Computed values

With GGA-PBEsol, we obtain for TiNbSi2 (Immm) (-2.4% uniaxial strain along [010]) a cell volume per atom of 14.7 Å3/atom. Calculations on NbWS2Se2 (P-6m2) with PBE+D3(BJ) yield a cell volume per atom of 19.2 Å3/atom. Calculations on Na4MnN2S (P4/mmm) (under 3 GPa pressure) with r²SCAN yield a cell volume per atom of 14.4 Å3/atom. With GGA-PBEsol, we obtain for IrCuAl4 (P4/mmm) a cell volume per atom of 16.6 Å3/atom. In the lab, GaF3 (R-3c) shows a volume of 11.77 Å³/atom (293 K, diffraction). With GGA-PBEsol, we obtain for gallium(III) fluoride (GaF3) (R-3c) a cell volume per atom of 11.8 Å3/atom. With PET-OMat-S+D3(BJ) (machine-learned potential), we obtain for Ga2AlN3 (P3m1) (ε_biax = +1% in the (0001) plane) a cell volume per atom of 11.3 Å3/atom. With GGA-PBEsol, we obtain for TaNb7N8 (Pmm2) a cell volume per atom of 10.4 Å3/atom. With rev-vdW-DF2, we obtain for tungstyl chloride (WO2Cl2) (Pmc21) (-3% [100] uniaxial strain) a cell volume per atom of 23.1 Å3/atom.